Simulation summary

| crystal | space group | system | expt. | method | remark | result |
|---|---|---|---|---|---|---|
| VNdO3 | Pm-3m | under 4.5 GPa pressure | - | r2SCAN+rVV10 | - | density of states within about 0.2 eV of the Fermi energy 1.401 states/eV per atom; spin polarization near the Fermi level 99.00 %; largest local magnetic moment (spin contribution) 3.086 μ_B |
| Pt3Se4Te2 | - | isolated sheet | - | LDA | - | computed electronic band gap 0.00 eV |
| ScNa3F6 | P21/c | +2% equibiaxial strain in (001), other strain components zero | - | PBEsol | - | mean nearest-neighbour distance 2.109 Å; shortest Sc–neighbor distance in the first coordination shell 2.018 Å; d_max from Sc to its first coordination shell 2.033 Å |
| In4Ga4P5As3 | P1 | - | - | PET-MAD-S 1.6 (machine-learned potential) | - | V/N 23.8 Å³/atom |
| cuprite-type Ag2O | Pn-3m | under 2 GPa pressure | - | LDA | - | lowest optical-branch frequency at the BZ center (negative for an imaginary mode) 39.04 cm^-1 |
| ordered Si0.5Ge2.5N4 | Pm | +3% equibiaxial strain in (001), other strain components zero | - | HSE06@PBE | - | computed lowest direct band-gap energy E_dir 2.890 eV |
| lithium niobate-type FeTiO3 | - | - | FeTiO3 (R-3): ordered moment 4 μB (for Fe, approximate, neutron diffraction) | WC | - | density of states within about 0.2 eV of the Fermi energy 0.397 states/eV per atom; spin polarization near the Fermi level -99.99 %; largest local magnetic moment (spin contribution) 3.387 μ_B |
| ReTiSe4 | P-6m2 | under 1.5 GPa pressure | - | PBE+D3(BJ) | - | (V − V_0)/V_0 -2.903 % |
| MoSnS4 | Imma | - | - | SCAN | - | density of states within about 0.4 eV of the Fermi energy 0.478 states/eV per atom |
| CoFeC2O6 | R-3 | - | - | SevenNet-l3i5 (machine-learned potential) | - | C44 28.02 GPa; Voigt-Reuss-Hill Poisson ratio ν_VRH 0.363; polycrystalline longitudinal sound velocity 6.325 km/s; transverse elastic wave velocity in the polycrystal 2.933 km/s; elastic Debye temperature θ_D 457.7 K |
| Al2TaNbO8 | Cm | - | - | r2SCAN | doubtful | hole effective mass (harmonic mean over directions) 1.311 m_e |
| WTaAs2 | Pmm2 | - | - | r2SCAN | without LO-TO splitting | maximum zone-center phonon frequency (no LO-TO splitting) 273 cm^-1 |
| TaTlO3 | Pbcm | - | - | HSE06 | - | computed lowest direct band-gap energy E_dir 4.166 eV |
| Ti2NiCoO6 | R3 | +1.5% strain along [0001], no Poisson relaxation | - | rigid-ion Morse (force field) | - | strain energy 1.947 meV atom⁻¹; uniaxial stress (tension positive) 3.907 GPa |
| LuF3 | P-3m1 | under biaxial strain of +1.2% in the (0001) plane | - | PBE | - | V/N 14.1 Å³/atom |
| YLuO3 | P3m1 | under biaxial strain of +2% in the (0001) plane | - | PET-OMat-S (machine-learned potential) | - | V/N 13.4 Å³/atom |
| ordered WSe1.5Te0.5 | - | isolated sheet, ε_biax = +3.2% in plane | - | r2SCAN+SOC | - | CBM effective mass 0.37 m_e |
| HfZr4O10 | I4/m | +0.75% biaxial strain in the (001) plane | - | PBEsol | - | hole effective mass (harmonic mean over directions) 0.695 m_e; strain energy 2.097 meV atom⁻¹; mean in-plane stress (negative in compression) 4.558 GPa |
| LiScO2 | P-6m2 | - | - | PBEsol0 | - | computed lowest direct band-gap energy E_dir 5.392 eV |
| SnLa3 | Pm-3m | - | - | MACE-MPA-0 (machine-learned potential) | - | polycrystalline longitudinal sound velocity 3.180 km/s; transverse elastic wave velocity in the polycrystal 1.840 km/s; elastic Debye temperature θ_D 191.3 K |
| t-ZrO2 | - | under biaxial strain of +3.6% in the (001) plane | unstrained ZrO2 (P42/nmc): volume 11.16 Å³/atom (diffraction) | PBEsol | - | V/N 11.7 Å³/atom |
| CdCs2Se2O6 | R-3m | - | volume 18.52 Å³/atom (298 K, diffraction) | PET-MAD-S 1.6 (machine-learned potential) | - | V/N 18.7 Å³/atom |
| Ir2B3 | C2/m | under uniaxial strain of -1.5% in the [001] direction | - | r2SCAN | - | V/N 10.1 Å³/atom |
| Co3RuGeSi3 | R3 | under biaxial strain of -0.75% in the (0001) plane | - | PBEsol | - | V/N 11.4 Å³/atom |